{"compound": "GeBr3", "space_group": "C2/m", "method": "r2SCAN+D4", "calculated Eg [eV]": 3.1}
{"compound": "Zn2PdO3", "space_group": "#10", "method": "r2SCAN", "calculated minimum vertical gap between the valence and conduction bands [eV]": 0.97}
{"compound": "MnVO4", "space_group": "I41md", "method": "r2SCAN+rVV10", "total magnetic moment per atom [Bohr magnetons per atom]": 0.7}
{"compound": "ScRu3B2", "space_group": "P6/mmm", "method": "r2SCAN", "ΔHf [eV per atom]": -0.5}
{"compound": "NbTe2I2", "space_group": "#2", "method": "HSE06", "calculated Eg [eV]": 1.1}
{"compound": "Ti3V3Sn2", "space_group": "#155", "method": "r2SCAN", "ΔHf [eV per atom]": -0.2}
{"compound": "defect chalcopyrite CdAl2Se4", "space_group": "#82", "method": "DD-RSH-CAM with spin-orbit coupling", "calculated Eg [eV]": 3.6, "experimental value": "band gap 2.95 eV (single crystal, 295 K, transmittance and reflectance)"}
{"compound": "CrSnSbO6", "space_group": "#102", "method": "r2SCAN+U", "atomic volume [A^3/atom]": 11}